Simulation summary

rhombohedral Y₃Sc₄N₇ (space group R3̄m, rhombohedral), R-3m order with 43% unlike pairs by HSEsol => calculated band-gap energy 0.86 eV
trigonal ZrHf₃S₄Se₄ (space group P3m1, trigonal) by DFT (PBEsol) => calculated band-gap energy 0.00 eV
cubic calcium stannate (space group Pm3̄m, cubic), on the lattice of PbSnO3 by HSE06@PBE => calculated band-gap energy 2.47 eV; vs experiment: unstrained CaSnO3 (orthorhombic perovskite, Pnma): band gap = 4.4 eV
TaVSe5 (space group Pmn21) by DFT (PBE) => calculated band-gap energy 0.50 eV
cubic hafnium oxide (space group Fm3̄m, cubic) by HSE06@PBE => calculated band-gap energy 5.58 eV; vs experiment: HfO2 (phase not stated): band gap = 5.8 eV
PbCd2Te3 (space group P3m1) by WC => calculated band-gap energy 0.94 eV
rhombohedral V₂CoNiSi₈ (space group R3m, rhombohedral), -1% biaxial strain in the (0001) plane by DFT (PBE) => calculated band-gap energy 0.00 eV
orthorhombic BaSrZr₂O₆ (space group Amm2, orthorhombic), -0.5% biaxial strain in the (001) plane by DFT (PBE) => calculated band-gap energy 3.35 eV
rhombohedral ordered Cd₀.₅Zn₀.₅O (space group R3m, rhombohedral), -1% biaxial strain in the (11-20) plane by PBE+D4 => calculated band-gap energy 0.00 eV
InGaP2 (space group P3m1) by HSE06 hybrid DFT => calculated band-gap energy 1.51 eV; vs experiment: InGaP2 (alloy, F-43m): band gap = 1.9 eV (295 K)
orthorhombic Si₇C (space group Amm2, orthorhombic) by MS2 => calculated band-gap energy 0.00 eV
tetragonal CdGeO₂ (space group P4/nmm, tetragonal), on the lattice of CdSnO2 by HSEsol => calculated band-gap energy 1.99 eV
orthorhombic In₂BPSb₂ (space group Imm2, orthorhombic) by DFT (PBE) => calculated band-gap energy 0.00 eV
tetragonal ordered Hf₀.₅Zr₀.₅O₂ (space group I4₁/a, tetragonal) by HSE06@PBE => calculated band-gap energy 6.28 eV
BaPbTi2O6 (space group I4mm), +1.6% biaxial strain in the (001) plane by optB88-vdW => calculated band-gap energy 1.91 eV
TiMoN2 (space group P-6m2), -0.8% biaxial strain in the (0001) plane by DFT (PBEsol) => calculated band-gap energy 0.00 eV
SnPtS4 (space group P3m1), -0.8% uniaxial strain along [11-20] by r2SCAN meta-GGA => calculated band-gap energy 0.94 eV
orthorhombic Al₃O₄ (space group Imma, orthorhombic) by r2SCAN meta-GGA => calculated band-gap energy 0.00 eV
beta-germanium nitride (space group P6₃/m, hexagonal), +1% biaxial strain in the (0001) plane by DFT (PBE) => calculated band-gap energy 1.59 eV
tetragonal KAgTe (space group P4/nmm, tetragonal), +1.5% uniaxial strain along [100], other dimensions held by SCAN => calculated band-gap energy 1.10 eV
hexagonal ThRh₂ (space group P6₃/mmc, hexagonal), at 1.5 GPa by r2SCAN meta-GGA => calculated band-gap energy 0.00 eV
trigonal ordered SnS₀.₅Se₁.₅ (space group P3̄m1, trigonal), P-3m1 order with 12% unlike pairs by LDA (VWN) => calculated band-gap energy 0.33 eV
orthorhombic Pb₂SbNbO₆ (space group Pmm2, orthorhombic) by DFT (PBEsol) => calculated band-gap energy 0.60 eV
trigonal VBGe₂ (space group P3m1, trigonal) by DFT-LDA => calculated band-gap energy 0.00 eV
cubic LiRuIn₂ (space group Fm3̄m, cubic) by PBE+SOC => calculated band-gap energy 0.00 eV
tetragonal BaFe₂P₂ (space group I4/mmm, tetragonal), -3% biaxial strain in the (100) plane by DFT (PBE) => calculated band-gap energy 0.00 eV
tetragonal Ba₂ZrSnO₆ (space group P4/mmm, tetragonal) by HSE06@PBE => calculated band-gap energy 3.63 eV; vs experiment: BaZr0.5Sn0.5O3 (alloy, Pm-3m): band gap = 4.2 eV (UV-vis diffuse reflectance at room temperature)
rhombohedral FeCoNi₂ (space group R3̄m, rhombohedral), -0.5% biaxial strain in the (0001) plane by r2SCAN meta-GGA => calculated band-gap energy 0.00 eV
tetragonal RbBr₂Cl (space group P4/mmm, tetragonal) by PBE+D3(BJ) => calculated band-gap energy 1.52 eV
In3PAsSb (space group Cm) by WC => calculated band-gap energy 0.00 eV
trigonal Sc₅AlN₆ (space group P31m, trigonal) by HSE03 => calculated band-gap energy 1.61 eV
trigonal PbHgSe₂ (space group P3m1, trigonal) by HSE06@PBE => calculated band-gap energy 0.92 eV